Computed values

crystal  symmetry  measured  functional  remark  B/G  longitudinal sound velocity [km/s]  vt [km/s]  average acoustic velocity [km/s]  Debye temperature TD [K]  κph,min [W m-1 K-1]
rhodium indium antimonide RhInSb  F-43m, no. 216  -  DFT-r2SCAN  metallic, and in good metals electrons carry most of the heat  3.68  4.18  1.87  2.11  226  0.57
RbYSe2O6  Pnma, no. 62  -  DFT-r2SCAN  -  1.73  3.55  2.03  2.25  258  0.63
FeSeS  P2/m, no. 10  -  DFT-r2SCAN  -  1.23  6.80  4.25  4.68  565  1.4
Mn2LaGeN  Cmcm, no. 63  -  DFT-r2SCAN  -  1.44  5.26  3.16  3.49  407  0.99
MnAgP2O7  P2_1/c, no. 14  -  r2SCAN+U  -  2.26  5.40  2.85  3.19  415  1.2
barium silver fluoride BaAgF6  P-1, no. 2  -  DFT-r2SCAN  -  1.92  3.72  2.06  2.30  281  0.74
strontium stannate  P2_1/c, no. 14  -  DFT-r2SCAN  -  1.95  5.82  3.21  3.58  442  1.2
lead titanate  R-3c, no. 167  PbTiO3 (P4mm): Debye temperature 337 K (polycrystal, calorimetric, specific heat)  DFT-r2SCAN  -  2.17  6.12  3.27  3.65  472  1.3
Ni7Zn6Ge2  Fd-3m  -  DFT-r2SCAN  metallic, and in good metals electrons carry most of the heat  2.74  5.24  2.60  2.92  377  1.1
BiInO3  R3c  -  DFT-r2SCAN  -  2.80  3.91  1.92  2.16  264  0.73
intermetallic CrNi3Pt4  I4/mmm, no. 139  -  DFT-r2SCAN  metallic, and in good metals electrons carry most of the heat  2.16  4.71  2.52  2.82  353  0.96
niobium manganese arsenide NbMnAs  Pnma, no. 62  -  DFT-r2SCAN  metallic, and in good metals electrons carry most of the heat  1.91  5.69  3.16  3.52  424  1.1